DFT results

crystal, symmetry, system, observed, functional, remark, result
SnMoSe4, C2/m, -, -, r²SCAN+rVV10, -, density of states within about 0.2 eV of the Fermi energy 0.547 states/eV per atom
GaAlS₂, "Cm, #8", -, -, rVV10, without LO-TO splitting, highest Γ-point phonon frequency 414 1/cm
Bi₂FeTa₆, "P-62m, #189", -, -, DFT (r2SCAN), -, density of states within about 0.2 eV of the Fermi energy 0.609 states/eV per atom
Pt₉FeW₂, "P4/mmm, #123", -, -, DFT (r2SCAN), -, atomic volume 15.1 Å^3/atom
Pd₂Pt₂La₄As₃P, "Cm, #8", Cm configuration, -, SevenNet-l3i5 (machine-learned potential), -, atomic volume 22.4 Å^3/atom
AlFe₂B₂ MAB phase, -, -, "ordered moment = 1.19 μB (powder, for Fe, 2 K, saturation magnetization per Fe atom)", PBEsol+SOC, -, density of states within about 0.2 eV of the Fermi energy 0.509 states/eV per atom; maximum local spin moment 1.208 μB; magnitude of the largest atomic orbital magnetic moment 0.005 μB
C₂H₉N₁₁O₈, "C2/c, #15", -, "volume = 9.33 Å³/atom (200 K, diffraction)", HSE06+D3(BJ), -, atomic volume 9.3 Å^3/atom
TiPt₄SSe₉, "P3m1, #156", -, -, rVV10, -, formation energy per atom -0.52 eV per atom
In₄NAsSb₂, "P3m1, #156", -, -, DFT-PBEsol, -, density of states within about 0.2 eV of the Fermi energy 0.225 states/eV per atom
NaCuS, Pnma, on the lattice of AgCuS, -, DFT-PBEsol, -, conduction-band effective mass 0.11 m₀
ZrMo2O8, P-3m1, -, ZrMo2O8 (phase not stated): density = 3.9 g/cm³, rev-vdW-DF2, -, cell length a 5.924 Å; c 5.874 Å; volumetric mass density 3.825 g/cm^3; mean distance to the closest neighbouring atom 1.794 Å; shortest Mo nearest-neighbour distance 1.714 Å; largest Mo–ligand distance in the first coordination shell 1.798 Å
TiAl₂MnO₆, "R3, #146", biaxially strained by +0.5% in the (0001) plane, -, hybrid DFT (HSE06), not the ground state, magnetization M 0.50 Bohr magnetons per atom